DFT results

MACE-MPA-0 (machine-learned potential) gives Cu<sub>3</sub>Pt in P2/m a ΔE<sub>f</sub> of -0.09 eV per atom. In experiments on Cu3Pt (Pm-3m), the formation enthalpy is -43.2 kJ/mol.
MACE-MPA-0 (machine-learned potential) predicts that Al<sub>2</sub>InP<sub>3</sub> in Cmc2<sub>1</sub> has a ΔE<sub>f</sub> of -0.49 eV per atom.
AM05 gives AlScO<sub>3</sub> in R-3c a ΔE<sub>f</sub> of -3.34 eV per atom.
PET-OMat-S (machine-learned potential) gives Ge7Si5 in C2 a ΔE<sub>f</sub> of 0.02 eV per atom.
PET-MAD-S 1.6 (machine-learned potential) predicts that Ga13C2 in R-3m has a ΔE<sub>f</sub> of 0.14 eV per atom.
GGA-PBEsol predicts that ordered Mg<sub>0.75</sub>Zn<sub>0.25</sub>O in Pm-3m has a ΔE<sub>f</sub> of -2.47 eV per atom.
GGA-PBEsol gives Ga<sub>3</sub>Sc<sub>2</sub>Y<sub>2</sub>N<sub>7</sub> in Imm2 a ΔE<sub>f</sub> of -1.08 eV per atom.
GGA-PBEsol predicts that SnSi3CGe3 in Cm has a ΔE<sub>f</sub> of 0.17 eV per atom.
LDA gives AlGa<sub>3</sub>InY<sub>3</sub>N<sub>8</sub> in Pm a ΔE<sub>f</sub> of -1.11 eV per atom.
GGA-PBE gives ScTiN2 in Pmmn a ΔE<sub>f</sub> of -1.82 eV per atom.
PBE+rVV10L gives ordered InP<sub>0.75</sub>As<sub>0.25</sub> in I2<sub>1</sub>2<sub>1</sub>2<sub>1</sub> (remark: doubtful: it includes the strain energy of another functional's geometry) a ΔE<sub>f</sub> of -0.20 eV per atom.
PET-OMat-S+D3(BJ) (machine-learned potential) predicts that a 2D sheet of ordered HfS<sub>0.5</sub>Se<sub>1.5</sub> in C2/m (1 monolayer) has a ΔE<sub>f</sub> of -1.33 eV per atom.
GGA-PBEsol predicts that ordered CdS<sub>0.8</sub>Te<sub>0.2</sub> in R3m has a ΔE<sub>f</sub> of -0.54 eV per atom.
GGA-PBEsol gives AlB<sub>2</sub> in P6/mmm a ΔE<sub>f</sub> of -0.07 eV per atom. Experimentally, AlB2 (P6/mmm) has a formation enthalpy of -66.94 kJ/mol, or -0.2313 eV/atom (298 K).
PET-MAD-S 1.6 (machine-learned potential) predicts that AlWMo<sub>2</sub> in Imm2 has a ΔE<sub>f</sub> of -0.09 eV per atom.
PBE+D3(BJ) predicts that VS2 in P-3m1 has a ΔE<sub>f</sub> of -0.98 eV per atom.
GGA-PBEsol predicts that SnGe<sub>2</sub>SeTe<sub>2</sub> in P3m1 has a ΔE<sub>f</sub> of -0.21 eV per atom.
LDA predicts that Al<sub>2</sub>GaP<sub>3</sub> in I-4m2 (remark: doubtful: it includes the strain energy of another functional's geometry) has a ΔE<sub>f</sub> of -0.53 eV per atom.
r²SCAN gives ordered LiMg<sub>0.75</sub>Cd<sub>0.25</sub> in R-3m a ΔE<sub>f</sub> of -0.11 eV per atom.
r²SCAN gives a sheet of GaNbS2Se2 in Pm (1 layer) (remark: doubtful: it includes the strain energy of another functional's geometry) a ΔE<sub>f</sub> of -0.70 eV per atom.
BLYP predicts that ordered Sr<sub>1.5</sub>Ca<sub>0.5</sub>HgSn in P-4m2 has a ΔE<sub>f</sub> of -0.73 eV per atom.
SevenNet-l3i5+D3(BJ) (machine-learned potential) predicts that ordered In<sub>0.375</sub>Ga<sub>0.125</sub>Al<sub>0.5</sub>N in P1 has a ΔE<sub>f</sub> of -0.78 eV per atom.
GGA-PBEsol gives CaMgS2 in R-3m a ΔE<sub>f</sub> of -1.83 eV per atom.
optB88-vdW predicts that a sheet of WVS3Te in Pmn21 (1 layer) (remark: doubtful: it includes the strain energy of another functional's geometry) has a ΔE<sub>f</sub> of -0.70 eV per atom.